Formula, Symmetry, System, Functional, Result, lab value
Ag4C4N4Te3S, "Pm, monoclinic", "(001) biaxial strain, ε = +3%", DFT-HSE06, theoretical smallest direct gap 2.648 eV; median energy of the optical transitions 6.391 eV, -
orthorhombic VInO4, -, "(001) biaxial strain, ε = +1%", DD-r2SCANH, theoretical smallest direct gap 6.054 eV, -
CN6O, "Pnma, orthorhombic", -, r2SCANh, theoretical smallest direct gap 4.704 eV; median energy of the optical transitions 7.583 eV, -
C2H6Cl2SO, "P2_1, monoclinic", external pressure of 2 GPa, DD-r2SCANH, theoretical smallest direct gap 4.897 eV, -
ZnPb3S4, "P-43m, cubic", lattice parameters set to Pb3ZnSe4 values, DFT-HSE06, theoretical smallest direct gap 2.116 eV; median energy of the optical transitions 5.041 eV, -
C22H15I2O6P, "P1, triclinic", -, DD-RSH-CAM, theoretical smallest direct gap 5.194 eV, -
MgSrS2, "Pmmn, orthorhombic", -, HSEsol, theoretical smallest direct gap 3.232 eV, -
ScGe2BiTe5, "P3m1, trigonal", -, MS2, theoretical smallest direct gap 0.713 eV, -
InSe, -, 2D form, DFT (LDA), theoretical smallest direct gap 1.776 eV, -
BiGaMg2O6, "R3, rhombohedral", -, DFT-HSE06, theoretical smallest direct gap 2.969 eV; hole mass (harmonic mean over directions) 1.734 m_e, -
AuAlGeSe4, I-4, on the lattice of AuAlSiSe4, DFT-HSE06, theoretical smallest direct gap 1.929 eV; shear modulus (Hill average) 22.26 GPa; Young's modulus (Hill average) 57.07 GPa; elastic constant C11 61.77 GPa; elastic constant C12 30.04 GPa; elastic constant C13 36.14 GPa, -
Y2La2O4I3Br, "I4mm, tetragonal", -, HSE06+D3, theoretical smallest direct gap 4.762 eV, -
Cs3RhF6, R-3, -, GAM, theoretical smallest direct gap 2.033 eV, -
monoclinic Cu2GeS3, Cc, -3% biaxial strain in the (100) plane, MS1, theoretical smallest direct gap 0.672 eV, unstrained Cu2GeS3 (Cc): band gap = 1.59 eV (exciton photoluminescence)
GaK6BAs4, "C2, monoclinic", -, M08-SO, theoretical smallest direct gap 3.048 eV, -
CoPS, "Pca2_1, orthorhombic", -, DFT (LDA), theoretical smallest direct gap 1.445 eV, -
Xe, "Fm-3m, cubic", external pressure of 2 GPa, DSH, theoretical smallest direct gap 9.461 eV, "Xe (fcc, Fm-3m) at ambient pressure: band gap = 9.3 eV"
PbH3Br, Cmc21, at 7.5 GPa, DD-r2SCANH, theoretical smallest direct gap 4.378 eV, -
AgBiS2, P4mm, -, HSEsol, theoretical smallest direct gap 0.433 eV, -
Rb2Na2Pb4SbAs3, Cm, -, DFT-HSE06, theoretical smallest direct gap 0.926 eV; hole mass (harmonic mean over directions) 0.389 m_e, -
In5GaP6, P3m1, -2% biaxial strain in the (0001) plane, DFT-r2SCAN, theoretical smallest direct gap 0.968 eV, -
CdPb4S5, "I4/mmm, tetragonal", -, DFT-r2SCAN, theoretical smallest direct gap 1.126 eV, -
Nb9AsO25, "P4/n, tetragonal", +3% axial strain in the [110] direction, DFT-HSE06, "theoretical smallest direct gap 3.843 eV; hole mass (harmonic mean over directions) 3.238 m_e; energy relative to the unstrained cell 7.809 meV/atom; uniaxial stress, positive in tension 6.019 GPa", -
In3Al3Sb4As2, "P3m1, trigonal", -, DFT-HSE06, theoretical smallest direct gap 0.374 eV, -